{"compound": "GaCuOS", "space_group": "P3m1", "method": "PW91", "calculated E_g [eV]": 0.00}
{"compound": "CuBa2S3", "space_group": "P-6", "system": "cell parameters taken from Ba2CuSe3", "method": "PBE", "mean nearest-neighbour (NN) spacing [Å]": 2.594, "average distance from the S site to its first coordination shell [Å]": 2.287}
{"compound": "VCaSrO4", "space_group": "I4mm", "system": "uniaxial ε_[001] = -2.4%, ε_⊥ = 0", "method": "revPBE", "N(E) within ~0.2 eV of E_F [states/eV per atom]": 0.335, "spin polarization P close to the Fermi level [%]": 84.31, "maximum local spin moment [Bohr magnetons]": 0.734}
{"compound": "Fe7Sr2F18", "space_group": "P-1", "method": "r2SCAN", "net magnetization [μ_B/atom]": 0.15}
{"compound": "SnFe2Mn", "space_group": "P4/mmm", "system": "cell parameters taken from MnFe2Al", "method": "PBEsol", "net magnetization [μ_B/atom]": 0.22, "experiment": "unstrained SnFe2Mn (P63/mmc): saturation moment per atom 1.468 μB (polycrystal, 10 K)"}
{"compound": "Ni2PdCo", "space_group": "I4/mmm", "method": "SCAN", "net magnetization [μ_B/atom]": 0.96}
{"compound": "LiNa5Se6", "space_group": "P-62m", "method": "PBE+D3(BJ)", "N(E) within ~0.4 eV of E_F [states/eV per atom]": 0.265}
{"compound": "Al3YIn4N8", "space_group": "Cm", "method": "PET-MAD-S 1.6 (machine-learned potential)", "remark": "without LO-TO splitting", "highest-frequency Γ mode without LO–TO splitting [cm-1]": 740}
{"compound": "LaSi2", "space_group": "P4132", "method": "r2SCAN", "N(E) within ~0.4 eV of E_F [states/eV per atom]": 0.682}
{"compound": "Pb3CuZr5", "space_group": "P6_3/mcm", "system": "at a pressure of 0.5 GPa", "method": "r²SCAN+SOC", "calculated E_g [eV]": 0.00}
{"compound": "PbCa2F6", "space_group": "P-3m1", "system": "+0.5% isotropic strain within the (11-20) plane", "method": "SevenNet-0 (machine-learned potential)", "average volume per atom [A^3/atom]": 15.2}
{"compound": "ZnMgSe2", "space_group": "P4/mmm", "method": "PBEsol", "remark": "doubtful", "N(E) within ~0.2 eV of E_F [states/eV per atom]": 0.140}